Simulation summary

According to rev-vdW-DF2, a two-dimensional structure of BN in P-6m2 (2 layers thick) (remark: doubtful) has an ionization potential of 6.03 eV.
At the LDA level, the (11-20) surface of InGaSb2 in P3m1 (6.7 Å film) shows an ionization potential of 4.99 eV.
At the PBEsol level, the (110) surface of sphalerite-type CdTe (7.0 Å thick layer) shows an ionization potential of 5.24 eV. When it is measured, the ionisation energy is 5.8 eV ((110) face).
According to r²SCAN+D3(BJ), the (001) surface of Li9Bi2Sb in Immm (21.0 Å thick layer) has an ionization potential of 4.04 eV.
At the PBE level, the (0001) surface of CoAlO3 in R-3 (8.6 Å thick layer) shows an ionization potential of 6.85 eV.
At the PBE level, the (110) surface of chalcopyrite MgSiN2 in I-42d (6.5 Å thick layer) shows an ionization potential of 5.21 eV.
At the HSE06@PBE level, a sheet of CdCl2 in P-4m2 (2 layers) shows an ionization potential of 8.87 eV.
At the PBE level, the (11-20) surface of In3NPAs in P3m1 (4.0 Å thick layer) shows an ionization potential of 5.14 eV.
At the HSE06@PBE level, the (010) surface of LiLa2TaO6 in P21/c (8.6 Å film) shows an ionization potential of 6.56 eV.
According to optB88-vdW, the (11-20) surface of Zn5S4Se in R3m (3.8 Å thick layer) has an ionization potential of 6.26 eV.
At the AM05 level, the (001) surface of PbCrO4 in P2_1/c (3.5 Å thick layer) (remark: doubtful) shows an ionization potential of 7.18 eV.
At the HSE06 level, the (11-20) surface of In2GaPAs2 in P3m1 (4.2 Å thick layer) shows an ionization potential of 5.63 eV.
According to LDA, a two-dimensional structure of rhombohedral InSe (layer count 1) has an ionization potential of 6.17 eV.
According to r²SCAN, the (11-20) surface of Pb2SSe in R-3m (8.5 Å thick layer) has an ionization potential of 4.80 eV.
According to HSE06, the (11-20) surface of ZnGeN2 in P3m1 (9.6 Å film) has an ionization potential of 5.85 eV.
At the PBE level, the (110) surface of LiCuO in I4/mmm (18.1 Å thick layer) shows an ionization potential of 3.91 eV.
At the PBEsol level, the (010) surface of SrCaCd4Sb4 in C2/m (9.4 Å thick layer) shows an ionization potential of 4.06 eV.
According to LDA, the (001) surface of BiPO4 in Cmcm (10.8 Å thick layer) has an ionization potential of 7.51 eV.
At the PBE+D3(BJ) level, a two-dimensional structure of ZrSSe in P3m1 (layer count 1) shows an ionization potential of 5.76 eV.
According to MS2, the (010) surface of GaAlAs2 in Cm (4.0 Å thick layer) has an ionization potential of 5.64 eV.
At the TPSS level, the (100) surface of Cd2ZnS2Se in I-4m2 (8.1 Å thick layer) shows an ionization potential of 5.71 eV.
According to HSE06, the (110) surface of zinc blende ZnSe (7.9 Å thick layer) has an ionization potential of 6.27 eV. Measurements on it find an ionisation energy of 6.82 eV ((110) face).
At the HSEsol level, a two-dimensional structure of WSSe in P-3m1 (3 layers thick) (remark: doubtful) shows an ionization potential of 5.65 eV.
According to rSCAN, a two-dimensional structure of TiPtSe2Te2 (remark: doubtful) has an ionization potential of 5.02 eV.